DFT-PBEsol predicts that a (10-10)-oriented hexagonal AgErSi surface (P-62m) (6.0 Å thin film) has a magnetization M of 0.87 μ_B/atom.
DFT-PBEsol gives a (10-10) film of MgCu3Zn2 (about 11 Å thick, with Pt for the outermost Cu) a density of states N(E) averaged over approximately EF ± 0.2 eV of 0.333 states/eV per atom.
DFT-PBEsol predicts that a (100) surface slab of In2Sr2O5 (roughly 14 angstroms thick, using the ordered phase's crystallographic axes, outermost strontium atoms replaced by calcium) has an electron affinity (EA) of 3.26 eV.
PET-OMAD-S (machine-learned potential) predicts that monoclinic Mo7V5 (C2/m) has a shear modulus (VRH average) of 69.18 GPa, a VRH Young's modulus of 188.1 GPa, a Hill-averaged Poisson ratio of 0.359, a polycrystalline longitudinal elastic wave velocity vl of 5.930 km s⁻¹, an isotropic aggregate VS of 2.777 km s⁻¹ and a θD^el of 383.6 K.
DFT-HSE06 gives Sb substituting for Pb in pyrite-type PbO2 (Pa-3) (1 in 8) a computed highest occupied to lowest unoccupied eigenvalue gap of 0.000 eV.
DFT-r2SCAN gives orthorhombic ZnAg2SiS4 (Pmn2_1) a computed band-gap energy of 1.85 eV. As measured, ZnAg2SiS4 (Pc) has an optical gap of 3.28 eV (at an unstated temperature, by diffuse reflectance spectroscopy).
optPBE-vdW gives tetragonal Cu2Sr2GeSi (P4mm) a density of states N(E) averaged over approximately EF ± 0.4 eV of 0.527 states/eV per atom.
DFT-r2SCAN predicts that the (11-20) surface of ScMoC2 (P63/mmc) (4.7 Å film) has a vacuum work function of 3.88 eV.